Calculated properties

## SiGeO₄ [Cmmm, #65]
LDA results
average ε∞: 3.903
polarization-averaged long-wavelength refractive index: 1.976

## GeZrO₄ [Cmmm, #65], -1% [010] uniaxial strain
PBE0@PBE results
computed smallest valence-to-conduction band gap at the same k-point: 3.974 eV

## Bi₂LiNaO₆ [R3, #146]
HSE06@PBE results
computed band gap: 1.40 eV

## wurtzite gallium phosphide [P6₃mc, #186]
GFN1-xTB (tight binding) results
bulk modulus: 69 GPa
experimental value: GaP (cubic, F-43m): bulk modulus 89 GPa

## GeSSe [P3m1, #156], +1% [11̄00] uniaxial strain
LDA results
computed band gap: 0.00 eV

## La2FeAlO6 [R-3], -1.2% uniaxial strain along [1-100]
PBEsol results
mean ε_trans: -0.294 %

## TiHfSe₄ [P4̄m2, #115]
PBE results
volumetric mass density: 6.579 g cm⁻³
average nearest-neighbor distance: 2.628 Å
a-axis length: 4.544 Å
c lattice constant: 6.628 Å
⟨dNN⟩ (Se site, 2-fold coordination): 2.628 Å

## TiTa₅C₆ [C2/m, #12]
SevenNet-0 (machine-learned potential) results
mean atomic volume: 11.1 Å^3/atom

## Cr₃Cu₂SbO₈ [R3̄m, #166]
r²SCAN results
largest local magnetic moment (spin contribution): 2.940 Bohr magnetons

## L10 FeNi [P4/mmm, #123], +1.5% [100] uniaxial strain
EAM (force field) results
mean atomic volume: 10.4 Å^3/atom
experimental value: unstrained FeNi (P4/mmm): volume 11.49 Å³/atom (diffraction)

## SnHfZn₂O₆ [R3, #146], pressure: 8 GPa
PBEsol results
volumetric strain: -3.903 %

## InGaN2 [P4/mmm]
PBEsol results
remark: doubtful
density of states N(E) averaged over approximately EF ± 0.2 eV: 0.105 states/eV per atom

## TaMn₃Na₂O₈ [R3̄m, #166]
PBEsol results
remark: not the ground state
volumetric mass density: 5.207 g cm⁻³
average nearest-neighbor distance: 2.013 Å
a-axis length: 6.160 Å
c lattice constant: 15.13 Å
⟨dNN⟩ (Ta site, 6-fold coordination): 1.998 Å

## W₃TaS₄Se₄ [P3m1, #156]
PBE+D3(BJ) results
mean atomic volume: 18.9 Å^3/atom

## HfSiO4 [Cmmm]
GW (G0W0 from PBE) results
computed smallest valence-to-conduction band gap at the same k-point: 3.767 eV

## CuAu-I InAlAs₂, +1.6% [110] uniaxial strain
PBE results
electron band mass: 0.06 mₑ

## Al₂CdPt [P3̄m1, #164]
PBE results
remark: doubtful: it includes the strain energy of another functional's geometry
formation energy from the elements: -0.42 eV/atom

## ZnMg₃O₄ [Cmmm, #65]
PBE results
ΔE relative to R3̄m: -2.48 meV per atom

## PbTa₄C₄Sn [P3m1, #156], using the GeTa₄C₄Sn cell parameters
AM05 results
density of states N(E) averaged over approximately EF ± 0.2 eV: 0.217 states/eV per atom

## Zn5S4Se [R3m]
PET-OMat-S (machine-learned potential) results
remark: without LO-TO splitting
highest phonon wavenumber at q = 0 (without LO–TO splitting): 325 cm^-1

## GaInO₃ [P6₃/mmc, #194]
r²SCANh results
computed smallest valence-to-conduction band gap at the same k-point: 2.947 eV
experimental value: GaInO3 (β-Ga2O3 type, C2/m): band gap 3.3 eV (approximate)

## RbYOTe [Pmm2], -2.25% biaxial strain in the (001) plane, other dimensions held
PET-OMat-S+D3(BJ) (machine-learned potential) results
remark: without LO-TO splitting
highest phonon wavenumber at q = 0 (without LO–TO splitting): 416 cm^-1

## GeSi2O6 [C222], at 9 GPa
r²SCAN results
electron band mass: 0.55 mₑ

## NbLi₈K₂SbO₁₀ [P1, #1]
PBEsol results
computed smallest valence-to-conduction band gap at the same k-point: 3.621 eV